Simulation summary

crystal, space group, case, observed, functional, remark, result
Mo2Te3S, "Cm, No. 8", "two-dimensional structure, 2 layers", -, vdW-DF-C09, doubtful, VBM depth below vacuum 5.33 eV
CuPt-ordered Ga2PAs, "R3m, No. 160", "(11-20) slab, 9.8 Å film", -, DFT-PBEsol, -, surface energy γ 0.77 J/m^2
GeBi2Te4, -, "neutral Bi-on-Te antisite (next to 3 Ge) in a sheet, under +1% of biaxial strain in its plane, 28-atom cell", -, DFT-PBE, doubtful, work function 4.76 eV
ScZn2, "I41/amd, No. 141", "(001) slab, 5.9 Å film", -, DFT-PBE, -, "near-Fermi-level density of states (DOS, window half-width ≈ 0.2 eV) 0.812 states/eV per atom"
MgCdAlIn3S8, "R3m, No. 160", -, -, DFT-r2SCAN, doubtful, directionally averaged hole effective mass (harmonic mean) 0.837 m0
InGaAlN3, "P3m1, No. 156", "neutral Ga-on-Al antisite (site 1 of 2), 36-atom cell, from the pure elements", -, PBE+D3(BJ), doubtful: it includes the strain energy of another functional's geometry, ΔE_f 1.65 eV
WTiO4, "Imm2, No. 44", "(100) slab, 4.0 Å film", -, DFT-PBE, -, surface energy γ 0.39 J/m^2
Ga4Al2As5N, "Pm, No. 6", -, -, DFT-PBEsol, -, calculated VBM–CBM gap 0.00 eV
rock-salt NaBr, Fm-3m, -, "formation enthalpy -361 kJ/mol (cubic, 298 K)", PET-OMAD-S+D3(BJ) (machine-learned potential), -, enthalpy of formation -1.80 eV per atom
MoSiC2, P63mc, "Al substituting for Si, 1 in 8", -, DFT-r2SCAN, -, substitution energy E_sub 0.10 eV
Ga5P2As3, "Imm2, No. 44", "(100) slab, 3.9 Å film", -, DFT (LDA), "doubtful: the k-points may have missed a band edge, or a crossing of bands", electron affinity (EA) 3.77 eV
CdZnS2, "P3m1, No. 156", "(11-20) slab, 3.9 Å film", -, DFT-PBEsol, -, electron affinity (EA) 3.62 eV
SrCdSbF, "P4/nmm, No. 129", "(100) slab, 8.9 Å film", -, HSE06@PBE, -, electron affinity (EA) 2.30 eV
Ga4Te2SeS, -, "Ge substituting for Ga (next to 1 Ga, 1 S and 2 Te) in a sheet, 25% Ge", -, DFT-PBEsol, -, work function 4.00 eV
Ti2S2Se, P-3m1, "sheet, 1 layer", -, PBE+D3(BJ), -, enthalpy of formation -0.92 eV per atom
Sr6AlGaN6, "P-6, No. 174", "C atom occupying a N lattice site (next to 1 Ga), 1 in 12", -, DFT-PBE, -, net spin magnetic moment per cell 1 μ_B; maximum atom-resolved spin moment 0.417 μ_B
CdHgSnS4, I-4, "neutral Cd-on-Hg antisite, 35-atom cell, from the pure elements", -, PET-OMAD-S (machine-learned potential), -, ΔE_f -0.85 eV
MgMnGe, "P4/nmm, No. 129", "(100) slab, 5.8 Å film", -, RPBE, -, "near-Fermi-level density of states (DOS, window half-width ≈ 0.2 eV) 0.677 states/eV per atom; spin polarisation near the Fermi level -3.52 %; maximum atom-resolved spin moment 3.127 μ_B"
Pd2SiGe, "Pmc21, No. 26", -, -, DFT-PBEsol, -, "near-Fermi-level density of states (DOS, window half-width ≈ 0.4 eV) 0.268 states/eV per atom; ΔE_mix vs. Pnma PdSi and Pnma PdGe 13.21 meV/atom"
In3AlGa2S3Se3, -, "Te atom occupying a Se lattice site in a sheet, 1 in 9", -, DFT-PBEsol, -, cell parameter a 6.555 Å; vertical height h between the lowest and highest atoms 5.352 Å; avg. dopant–NN distance (3 neighbors) 2.769 Å; relative change in area per atom 0.777 %
BaRhAgAs2, I-4m2, "(100) surface, 8.9 Å film", -, DFT-PBEsol, doubtful: it includes the strain energy of another functional's geometry, surface energy γ 0.58 J/m^2
Na2Au2PbGe, Cm, "neutral Na vacancy (site 2 of 2), 24-atom cell, from the pure elements", -, DFT-PBE, -, ΔE_f 1.24 eV
InSb, "Pa-3, No. 205", -, InSb (F-43m): band gap 0.16 eV, DFT-PBE, -, calculated VBM–CBM gap 0.00 eV
PdPb2, "I4/mcm, No. 140", "(101) slab, 9.1 Å film", -, DFT-PBE, -, surface energy γ 0.49 J/m^2